Compound, Symmetry, System, Method, Result, expt.
Co3Cu, I4/mmm, (110) plane strained biaxially by -1.6%, PBEsol, lattice parameter a 3.503 Å; lattice parameter c 6.879 Å; density 9.463 g/cm³; mean nearest-neighbor separation 2.439 Å; shortest Co–neighbor distance in the first coordination shell 2.439 Å; maximum first-shell Co–neighbour separation r_max 2.514 Å, -
TmAgGe, P-62m, -4.5% biaxial strain in the (0001) plane, LDA, lattice parameter a 6.593 Å; lattice parameter c 4.370 Å; density 10.58 g/cm³; mean nearest-neighbor separation 2.663 Å; shortest Ge–neighbor distance in the first coordination shell 2.553 Å; maximum first-shell Ge–neighbour separation r_max 2.934 Å, "unstrained TmAgGe (P-62m): a = 7.056, c = 4.145 Å (powder X-ray diffraction at room temperature)"
Mg3Ag13, P4mm, (001) plane strained biaxially by -3%, PBEsol, lattice parameter a 3.947 Å; lattice parameter c 16.95 Å; density 9.278 g/cm³; mean nearest-neighbor separation 2.791 Å; shortest Mg–neighbor distance in the first coordination shell 2.791 Å; maximum first-shell Mg–neighbour separation r_max 2.926 Å, -
AuI, P42/ncm, +1.5% biaxial strain in the (001) plane, PBE+D3(BJ), lattice parameter a 4.334 Å; lattice parameter c 13.56 Å; density 8.445 g/cm³; mean nearest-neighbor separation 2.629 Å; shortest Au–neighbor distance in the first coordination shell 2.629 Å; maximum first-shell Au–neighbour separation r_max 2.629 Å, "unstrained AuI (P42/ncm): density = 8.25 g/cm³ (293 K, pycnometry); unstrained AuI (tetragonal, P42/ncm): a = 4.35, c = 13.73 Å (powder)"
PtPb4, Ccce, -, LDA, lattice parameter a 6.607 Å; length of lattice vector b 11.91 Å; lattice parameter c 6.603 Å; density 13.08 g/cm³; mean nearest-neighbor separation 2.843 Å, -
PbCdSe2, P3m1, -, rev-vdW-DF2, lattice parameter a 4.179 Å; lattice parameter c 15.07 Å; density 6.960 g/cm³; mean nearest-neighbor separation 2.776 Å, -
GeSb2SeTe3, Imm2, under 2 GPa pressure, r2SCAN, lattice parameter a 5.877 Å; length of lattice vector b 5.989 Å; lattice parameter c 11.91 Å; density 6.161 g/cm³; mean nearest-neighbor separation 2.761 Å; shortest Se–neighbor distance in the first coordination shell 2.435 Å, -
B2 W0.5Mo0.5, -, -, PBE, lattice parameter a 3.173 Å; density 14.55 g/cm³; mean nearest-neighbor separation 2.748 Å, -